According to HSE06, rhombohedral Sn2CSi (R3m) (remark: doubtful) has a density of states within about 0.2 eV of the Fermi energy of 0.267 states/eV per atom.
According to MEAM (force field), tetragonal PtNi4 (I4/m) has a cell volume per atom of 11.7 Å3/atom.
According to MS2, cubic VCoSi (F-43m) (+1.6% biaxial strain in the (001) plane) has an energy difference ΔE with respect to the unstrained lattice of 7.380 meV per atom and a mean in-plane stress (negative in compression) of 5.630 GPa.
According to SevenNet-l3i5 (machine-learned potential), orthorhombic aluminium orthophosphate (Cmmm) has a cell volume per atom of 8.2 Å3/atom. In the lab, AlPO4 (P3121) shows a volume of 12.86 Å³/atom (diffraction).
According to rVV10, trigonal ordered Ta0.5Nb0.5S1.75Se0.25 (P3m1) has an enthalpy of formation of -1.09 eV per atom.
According to HISS+SOC, trigonal ordered HgGaS1.5Te0.5 (P3m1) (at 1 GPa) has a theoretical VBM–CBM gap of 0.00 eV.
According to HSE06, LiMgPtAs (F-43m) has a cell volume per atom of 15.1 Å3/atom.
According to r2SCAN, rhombohedral Na2SrPbI6 (R3) has a cell volume per atom of 42.1 Å3/atom.
According to GFN1-xTB (tight binding), rhombohedral niobium(IV) sulfide (R-3m) (-1.5% biaxial strain in the (0001) plane, other dimensions held) has a lowest zone-center optical phonon frequency (negative if imaginary) of 172.5 cm-1.
According to revTPSS, trigonal ordered Mg0.25Hg0.25Zn0.5Te (P3m1) (-1% biaxial strain in the (0001) plane) has a theoretical lowest direct band-gap energy E_dir of 0.648 eV.
According to SevenNet-l3i5 (machine-learned potential), Heusler HfPd2Sn has a lowest zone-center optical phonon frequency (negative if imaginary) of 57.29 cm-1.
According to r2SCAN+SOC, LiMoOsAl (F-43m) (+2.4% biaxial strain in the (001) plane) has a density of states within about 0.2 eV of the Fermi energy of 0.103 states/eV per atom, an energy difference ΔE with respect to the unstrained lattice of 13.36 meV per atom and a mean in-plane stress (negative in compression) of 6.428 GPa.
According to PBEsol, AuCuGa2O4 (P-6m2) (remark: without LO-TO splitting) has a top zone-centre optical mode of 726 cm-1.
At the r2SCAN+rVV10+SOC level, hexagonal stannous sulfide (P63mc) shows a cell volume per atom of 26.2 Å3/atom. Experiment gives SnS (Pnma) a volume of 24.19 Å³/atom (diffraction).
According to HSE06, rhombohedral ordered In0.4Al0.6P (R3m) (on the lattice of In2Al3As5) has a theoretical VBM–CBM gap of 1.91 eV.
According to HSE06, Cs2Rb2Au2HCl (P2/m) has a cell volume per atom of 41.9 Å3/atom.